{"formula": "Hg3ZnS3Te", "sg": "R3m, rhombohedral", "xc": "Stillinger-Weber (force field)", "V/N [A^3/atom]": 25.7}
{"formula": "Rb2AuH5 (rubidium gold hydride)", "sg": "I4mm, tetragonal", "xc": "PET-MAD-S 1.6+D3(BJ) (machine-learned potential)", "V/N [A^3/atom]": 18.4}
{"formula": "Pt2Al", "sg": "Cmc21", "xc": "r2SCAN+rVV10", "V/N [A^3/atom]": 15.0}
{"formula": "Mn7Pd", "sg": "Im-3m", "xc": "DFT (PBEsol)", "V/N [A^3/atom]": 11.8}
{"formula": "RbCdSbBr3Cl3", "sg": "P1, triclinic", "case": "+1.6% uniaxial strain along [100]", "xc": "BLYP", "V/N [A^3/atom]": 39.7}
{"formula": "Sc3Ir3Rh3AlGa2", "sg": "Imm2, orthorhombic", "xc": "DFT (r2SCAN)", "V/N [A^3/atom]": 14.9}
{"formula": "Cu2CdSiS2Te2", "sg": "C2, monoclinic", "case": "-1% uniaxial strain along [001]", "xc": "DFT (r2SCAN)", "V/N [A^3/atom]": 23.2}
{"formula": "γ-MoC", "sg": "P-6m2, hexagonal", "case": "+2% biaxial strain in the (10-10) plane", "xc": "DFT (PBEsol)", "V/N [A^3/atom]": 10.4}
{"formula": "TeO2", "sg": "Fdd2, orthorhombic", "case": "-1% uniaxial strain along [010]", "measured": "unstrained TeO2 (P41212): volume = 14.70 Å³/atom (diffraction)", "xc": "DFT (r2SCAN)", "V/N [A^3/atom]": 15.8}
{"formula": "KAg2PO4", "sg": "I-42m, tetragonal", "xc": "hybrid DFT (HSE06)", "V/N [A^3/atom]": 14.8}
{"formula": "In2BAlAs4", "sg": "R3m, rhombohedral", "xc": "PET-OMAD-S (machine-learned potential)", "V/N [A^3/atom]": 23.1}
{"formula": "Cu2VTeS3", "sg": "Cm", "xc": "SCAN+rVV10", "V/N [A^3/atom]": 21.6}
{"formula": "β-MoGe2", "sg": "I4/mmm", "measured": "MoGe2 (Pnma): volume = 15.65 Å³/atom (diffraction)", "xc": "OFR2", "V/N [A^3/atom]": 14.9}
{"formula": "NbMo4", "sg": "Fmmm", "xc": "r2SCAN+SOC", "V/N [A^3/atom]": 16.1}
{"formula": "SrLaAg2Ga2", "sg": "P-3m1", "xc": "vdW-DF-C09", "remark": "doubtful: it relaxed to a cell whose proportions differ from the given one's by over 8%", "V/N [A^3/atom]": 24.1}
{"formula": "ZnCdHg2SeS2Te", "sg": "Pm, monoclinic", "xc": "PET-OMat-S (machine-learned potential)", "V/N [A^3/atom]": 28.2}
{"formula": "Mg2Cd3O5", "sg": "Imm2", "xc": "MACE-MPA-0 (machine-learned potential)", "V/N [A^3/atom]": 14.9}
{"formula": "In2S2Se", "sg": "I41md", "xc": "DFT (PBEsol)", "V/N [A^3/atom]": 30.5}
{"formula": "SnPbTi2O6 (tin lead titanium oxide)", "sg": "I4mm, tetragonal", "xc": "PET-OMAD-S (machine-learned potential)", "V/N [A^3/atom]": 12.9}
{"formula": "In2CuGa3O6 (indium copper gallium oxide)", "sg": "C2/m, monoclinic", "case": "-3% biaxial strain in the (001) plane", "xc": "MACE-MPA-0 (machine-learned potential)", "V/N [A^3/atom]": 12.1}
{"formula": "Ga2GeTe", "sg": "I-42d, tetragonal", "case": "+3% biaxial strain in the (001) plane", "xc": "optPBE-vdW", "V/N [A^3/atom]": 29.0}
{"formula": "Ba-Mg-Ag-In compound BaMgAg2In", "sg": "I-4m2, tetragonal", "xc": "DFT (PBEsol)", "V/N [A^3/atom]": 25.6}
{"formula": "Cd4SbAsI2", "sg": "I-4, tetragonal", "xc": "hybrid DFT (HSE06)", "V/N [A^3/atom]": 36.5}
{"formula": "Li-Al compound Li3Al", "sg": "Fm-3m, cubic", "xc": "DFT (r2SCAN)", "V/N [A^3/atom]": 17.0}
{"formula": "TiIrGe (titanium iridium germanide)", "sg": "P-6m2, hexagonal", "case": "-0.75% uniaxial strain along [0001]", "xc": "DFT (PBEsol)", "V/N [A^3/atom]": 14.6}
{"formula": "ZrFe4Au", "sg": "F-43m", "xc": "EAM (force field)", "V/N [A^3/atom]": 13.4}
{"formula": "Zr-Au compound ZrAu3", "sg": "P63/mmc, hexagonal", "xc": "hybrid DFT (HSE06)", "V/N [A^3/atom]": 18.5}
{"formula": "BiTeS2", "sg": "C2, monoclinic", "xc": "r2SCAN+D3(BJ)", "V/N [A^3/atom]": 30.0}
{"formula": "Mg2AuAg", "sg": "Fm-3m", "case": "started as I4/mmm", "xc": "EAM (force field)", "V/N [A^3/atom]": 19.4}
{"formula": "KYSSe", "sg": "R3m, rhombohedral", "xc": "WC", "V/N [A^3/atom]": 26.4}
{"formula": "Sr-Zn-Tl compound Sr4ZnTl", "sg": "P4/mmm, tetragonal", "xc": "DFT (PBEsol)", "V/N [A^3/atom]": 37.0}
{"formula": "Ti-In compound Ti2In", "sg": "Cmcm, orthorhombic", "xc": "HISS+SOC", "V/N [A^3/atom]": 18.1}